Calculated properties

MgZr$_2$ON$_2$ in No. 139 / GGA-PBE / ΔH$_f$ -1.94 eV/atom
KSc(SO4)2 in C2/m / r²SCAN / density 2.58 g cm⁻³ / formation energy ΔE$_{cp}$ relative to the most competing phases -22 meV atom⁻¹ / cohesive energy 5.00 eV/atom [observed: density = 2.58 g/cm³ (monoclinic, KFe(SO4)2 type, X-ray density)]
1T-NbTe2 in P-3m1 / vdW-DF3-opt2 / density 7.33 g cm⁻³ / formation energy ΔE$_{cp}$ relative to the most competing phases 41 meV atom⁻¹ / density of states at the Fermi level 0.73 per eV per atom [observed: NbTe2 (hexagonal): density = 7.6 g/cm³ (298 K)]
HI in P213 / r2SCAN+rVV10 / volume per atom 29.3 Å³/atom [observed: HI (C2/c): volume = 28.91 Å³/atom (diffraction)]
La$_2$Yb in No. 139 / r²SCAN / density 6.75 g cm⁻³ / cohesive energy 3.29 eV/atom
scheelite-type LuPO$_4$ / r²SCAN (remark: without LO-TO splitting) / highest-frequency Γ mode without LO–TO splitting 1007 1/cm [observed: LuPO4 (I41/amd): highest zone-centre phonon = 1069 cm⁻¹ (single crystal, polarized micro-Raman at room temperature)]
Ru$_2$Os$_6$B$_{10}$H in No. 164 / r²SCAN / calculated VBM–CBM gap 0.00 eV
Li$_2$Th$_5$As$_2$O$_8$ in No. 139, temperature: 300 / Boltzmann equation in r2SCAN / lattice thermal conductivity (κ$_{xx}$ + κ$_{yy}$ + κ$_{zz}$)/3 at room temperature (r2SCAN, BTE) 7.69 W m⁻¹ K⁻¹ / smallest principal value of the lattice thermal conductivity tensor at room temperature calculated with the r²SCAN functional 3.04 W m⁻¹ K⁻¹ / maximum-to-minimum directional phonon thermal conductivity ratio at room temperature from the r²SCAN functional 3.3 / mean relative phonon linewidth at room temperature (r2SCAN) 1.6 % / off-diagonal share of the lattice thermal conductivity at room temperature from r2SCAN Boltzmann transport 5 %